Simulation summary

Compound	Symmetry	Method	Volume per atom [Å3/atom]	experimental value
Ba2BiNbN2	P21/m	r2SCAN+rVV10	26.5	-
CuY₂RbS₆	C2/m, #12	r2SCAN+rVV10	23.0	-
Sr3CdCl8	R-3m	vdW-DF3-opt2	28.7	-
Fe₃Rb₄Cl₁₂	R3̄m, #166	r2SCAN+U+rVV10	25.9	-
SrMn2O5	Cmmm	r2SCAN+U	10.5	-
ZnAgGdP₂	P3m1, #156	r2SCAN	19.6	-
Fe₃CoO₆	R3, #146	r2SCAN+rVV10	9.5	-
VO₅As	P4/n, #85	r2SCAN+U	12.3	VO5As (P21/c): volume 11.92 Å³/atom (298 K, diffraction)
γ-MoNa₂O₄	-	r2SCAN	14.9	MoNa2O4 (Fd-3m): volume 13.50 Å³/atom (298 K, diffraction)
Li3Y2AsP2	R-3m	r2SCAN+rVV10	18.1	-
CaF2·5H2O	C2	r2SCAN+D3	8.9	-
ordered Cs₀.₇₅Li₀.₂₅F	I4̄3m, #217	r2SCAN	22.6	-
CoF₄	I4₁/a, #88	r2SCAN+U	12.4	-
Mn₇Co₃O₁₆	Pm, #6	r2SCAN+U	10.2	-
OsBa₃ON₄	P6₃mc, #186	r2SCAN	19.0	-
Tc₂LaNaO₆	Pmc2₁, #26	r2SCAN	12.0	-